Simulation summary

Formula  Symmetry  System  Method  Remark  Result  measured
rhombohedral Au$_4$GaPb  No. 146  under 6 GPa  DFT-PBEsol  -  atomic volume 18 Å³/atom  -
orthorhombic RhCo$_2$Ni  No. 25  uniaxial strain ε = -1.2% along [010]  DFT-PBE  -  D(E) averaged from about 0.2 eV below to about 0.2 eV above E$_F$ 1.017 states/eV per atom; spin polarization near E$_F$ -40.72 %; maximum local spin moment 1.828 μ_B; E$_{strained}$ − E$_{unstrained}$ 1.822 meV atom⁻¹; uniaxial stress (+ tensile, − compressive) -3.870 GPa  -
B2 FeCo  No. 221  -  DFT-r2SCAN  -  magnetization M 2.4 μB/atom  saturation moment per atom 2.42 μB (magnetization)
orthorhombic MnFeCoNi$_5$  No. 25  -  DFT-r2SCAN  -  magnetization M 1.4 μB/atom  -
orthorhombic Ga$_3$AlP$_4$  No. 38  under biaxial strain of +0.75% in the (001) plane  GW (G₀W₀@PBE)  -  computed band-gap energy 2.0 eV  -
tetragonal GaAlN$_2$  No. 123  -  DFT (LDA)  -  atomic volume 9 Å³/atom  -
Ge3C  P3m1  -  GFN1-xTB (tight binding)  -  D(E) averaged from about 0.2 eV below to about 0.2 eV above E$_F$ 0.134 states/eV per atom; Voigt–Reuss–Hill shear modulus 31.56 GPa; polycrystalline Young's modulus (Hill) 85.22 GPa; elastic constant C$_{11}$ 128.8 GPa; elastic constant C$_{12}$ 82.52 GPa; elastic constant C$_{13}$ 57.38 GPa  -
monoclinic Pt$_4$GeSi$_3$  No. 6  under 16 GPa  DFT-PBE  -  total density of states (TDOS) at E$_F$ 0.217 states/eV per atom  -
tetragonal Cs$_2$CuAsBr$_6$  No. 123  -  WC  doubtful  D(E) averaged from about 0.2 eV below to about 0.2 eV above E$_F$ 0.171 states/eV per atom  -
rhombohedral Li$_2$GeTeO$_6$  No. 146  -  SevenNet-l3i5 (machine-learned potential)  -  atomic volume 10 Å³/atom  -
trigonal ScInAlN$_3$  No. 156  uniaxial strain ε = -1.5% along [1$\bar{1}$00]  MS2  -  computed E$_g$^dir 2.564 eV  -
cubic Fe$_3$GaC  No. 221  non-spin-polarized  LDA+SOC  -  D(E) averaged from about 0.4 eV below to about 0.4 eV above E$_F$ 1.335 states/eV per atom  -
tetragonal LaMnZn$_2$  No. 123  under biaxial strain of -2.25% in the (001) plane  DFT-r2SCAN  -  magnetization M 0.9 μB/atom  -
hexagonal MgZn$_3$Te$_4$  No. 186  -  DFT-PBEsol  -  computed E$_g$^dir 1.385 eV  MgZn3Te4 (alloy, F-43m): band gap 2.4 eV (UV-vis-NIR transmittance)
cubic BaSnO3  Pm-3m  -  DFT-PBE  -  atomic volume 15 Å³/atom  volume 13.87 Å³/atom (diffraction)
orthorhombic PbZnF$_4$  No. 36  -  AM05  -  m$_e$* 0.87 m0  -
tetragonal Ca$_2$AlNbO$_6$  No. 123  -  MACE-MPA-0 (machine-learned potential)  -  elastic constant C$_{44}$ 72.06 GPa  -
tetragonal HfTiZr$_2$O$_8$  No. 121  under biaxial strain of +3% in the (100) plane  DFT-PBEsol  -  computed E$_g$^dir 3.530 eV  -
rhombohedral MgMnSSe  No. 160  -  DFT-PBEsol  not the ground state  m$_e$* 0.61 m0  -
lonsdaleite Ge  -  uniaxial strain ε = +1% along [11$\bar{2}$0]  revPBE  -  E$_{strained}$ − E$_{unstrained}$ 0.694 meV atom⁻¹; uniaxial stress (+ tensile, − compressive) 0.972 GPa  -
orthorhombic GeBi$_2$Se$_2$Te$_2$  No. 44  -  DFT-PBEsol  -  atomic volume 30 Å³/atom  -
monoclinic GeSi$_2$  No. 12  (001)-plane biaxial strain: +3%, cell clamped out of plane  MS2  -  computed band-gap energy 0.8 eV  -
tetragonal ZrTi$_3$O$_8$  No. 115  uniaxial strain ε = +0.75% along [110]  PET-OMat-S (machine-learned potential)  -  E$_{strained}$ − E$_{unstrained}$ 0.315 meV atom⁻¹; uniaxial stress (+ tensile, − compressive) 1.080 GPa  -
HgZnTe2  P-4m2  -0.75% uniaxial strain along [110]  Stillinger-Weber (force field)  -  atomic volume 31 Å³/atom  -
ZrPtSe$_3$Te  -  2D sheet  DFT-PBEsol  doubtful  work function 4.6 eV  -
rock-salt MgS  Fm-3m  +1.8% shear strain between [001] and [110]  optB88-vdW  doubtful  m$_e$* 0.35 m0  -
ThGeO4  I41/a  +0.75% biaxial strain in the (001) plane  DFT-r2SCAN  -  m$_e$* 0.66 m0  -
trigonal Al$_2$PAs  No. 156  under biaxial strain of +2% in the (0001) plane  DFT-r2SCAN  -  E$_{strained}$ − E$_{unstrained}$ 9.808 meV atom⁻¹; mean in-plane stress (negative in compression) 3.512 GPa  -
rhombohedral Sc$_2$InAlN$_4$  No. 166  -  PET-OMat-S (machine-learned potential)  -  Voigt–Reuss–Hill shear modulus 108.3 GPa; polycrystalline Young's modulus (Hill) 274.2 GPa; elastic constant C$_{11}$ 369.4 GPa; elastic constant C$_{12}$ 130.6 GPa; elastic constant C$_{13}$ 88.80 GPa; elastic constant C$_{33}$ 400.8 GPa  -
orthorhombic TiV$_2$NbO$_8$  No. 35  uniaxial strain ε = -3% along [001]  SCAN  -  D(E) averaged from about 0.4 eV below to about 0.4 eV above E$_F$ 0.271 states/eV per atom; spin polarization near E$_F$ 98.51 %; maximum local spin moment 1.411 μ_B  -
orthorhombic Cd$_2$Zn$_3$O$_5$  No. 44  -  DFT-PBE  -  E$_{form}$ -1.2 eV per atom  -
HfSnSe$_4$  -  2D sheet  DFT-PBEsol  -  length of lattice vector a 3.711 Å; b-axis lattice constant 6.640 Å; average nearest-neighbor distance 2.675 Å; z$_{max}$ − z$_{min}$ of the atomic positions 3.178 Å  -